Computed values

PBE0 run on ordered Ge₂.₅Si₀.₅N₄ [#82] finished: calculated Eg = 4.1 eV
GW (G0W0 from PBE) run on Na2As2SnS6 [P-3] finished: calculated Eg = 1.8 eV
PBE+D3(BJ) run on cadmium gallium tin oxide (Cd₃Ga₂SnO₈) [#8], +1% (100) biaxial strain finished: calculated Eg = 0.4 eV
DFT-PBEsol run on ordered Zr₀.₅Ti₀.₅O₂ [#65], +2% (001) biaxial strain finished: calculated Eg = 2.0 eV; vs lab value: unstrained Zr0.5Ti0.5O2 (alloy, Pbcn): band gap 3.65 eV (diffuse reflectance at room temperature)
DFT-PBE run on ordered Hf₀.₂₅Zr₀.₂₅Ti₀.₅N [#160], +1% (0001) biaxial strain finished: calculated Eg = 0.0 eV
HSE06@PBE run on ordered In₀.₅Ga₁.₅O₃ [#8], +0.5% (001) biaxial strain finished: calculated Eg = 3.2 eV; vs lab value: In0.5Ga1.5O3 (alloy): band gap 4.55 eV (film)
DFT (LDA) run on aluminum titanium carbide (Al₃Ti₃C₄) [#156] finished: calculated Eg = 0.0 eV
HSE06@PBE run on ordered In₀.₅Al₀.₅S₀.₇₅Se₀.₂₅ [#6], +1.5% biaxial strain parallel to (010), zero out-of-plane strain finished: calculated Eg = 2.1 eV
DFT-PBE run on indium manganese tin telluride (In₂MnSnTe₄) [#121], -0.8% (001) biaxial strain finished: calculated Eg = 0.0 eV
HSE06@PBE run on ordered AlAs₀.₇₅Sb₀.₂₅ [#8], +1.5% (010) biaxial strain finished: calculated Eg = 1.5 eV
TPSS run on yttrium gallium aluminum arsenide (YGa₂AlAs₄) [#6] finished: calculated Eg = 0.7 eV
GW (G0W0 from PBE) run on ordered MoS₁.₅Se₀.₅ [#156], -3% [0001] uniaxial strain (remark: doubtful) finished: calculated Eg = 0.9 eV; vs lab value: MoS1.5Se0.5 (alloy, P63/mmc): optical gap 1.79 eV (1 layer, photoluminescence)
DFT-PBE run on ordered Ta₀.₅Nb₀.₅S₄ [#89] finished: calculated Eg = 0.0 eV
DFT (r2SCAN) run on thallium cesium scandium fluoride (Tl₂CsScF₆) [#87], under an applied pressure of 4 GPa finished: calculated Eg = 4.3 eV
PBE+D3(BJ) run on ordered In₀.₆₂₅Ga₀.₃₇₅Se₀.₆₂₅S₀.₃₇₅ [#6] finished: calculated Eg = 0.6 eV
vdW-DF-cx run on ordered Cd₀.₅Hg₀.₅Se [#115] finished: calculated Eg = 0.0 eV
DFT (r2SCAN) run on lead cadmium telluride (PbCdTe₂) [#31] finished: calculated Eg = 0.2 eV
PW91 run on ordered W₀.₅Mo₀.₅Se₂, 2D form finished: calculated Eg = 1.5 eV
r²SCAN+rVV10 run on PbGe₃Se₄ [#6], +1.5% (001) biaxial strain finished: calculated Eg = 1.1 eV
rev-vdW-DF2 run on titanium molybdenum telluride (TiMoTe₄) [#164] finished: calculated Eg = 0.0 eV
DFT (LDA) run on cobalt platinum ruthenium silicide (Co₂PtRuSi₄) [#6] finished: calculated Eg = 0.0 eV
DFT-PBE run on Mg-Ni-Zn compound MgNiZn [#74], -2.25% [100] uniaxial strain finished: calculated Eg = 0.0 eV
hybrid DFT (HSE06) run on ordered Ga₀.₆Al₀.₄Sb [#160] finished: calculated Eg = 1.1 eV; vs lab value: Ga0.6Al0.4Sb (alloy, F-43m): band gap 1.16 eV (300 K, cast ingot, p-type 8.6e17 to 2.8e18 cm-3, optical)
PBE+D4 run on klockmannite CuSe [#194], uniaxial [0001] strain of +2%, laterally clamped finished: calculated Eg = 0.0 eV